NaPtO3 in R-3 by DFT-r2SCAN => average Bader charge of Na 0.89 e, average Bader charge of Pt 1.81 e, average Bader charge of O -0.90 e
Ca3In2Bi4 in Pnnm by r2SCAN+rVV10 => average Bader charge of Ca 1.40 e, average Bader charge of In 0.31 e, average Bader charge of Bi -1.20 e
In2Se3 in P-3m1 by DFT-HSE06 => calculated band gap 0.61 eV [experiment: In2Se3 (alpha, 3R rhombohedral, R3m): band gap 1.42 eV (single crystal, UV-vis absorption)]
SrMoSiO5 in C2/c by r2SCAN+U => Pugh's ductility index (B/G) 2.31, speed of sound (longitudinal) 6.63 km/s, sound velocity vT (shear mode) 3.47 km/s, Debye-averaged speed of sound 3.88 km/s, Debye temperature 494 K, glass limit of κ_lat 1.4 W m⁻¹ K⁻¹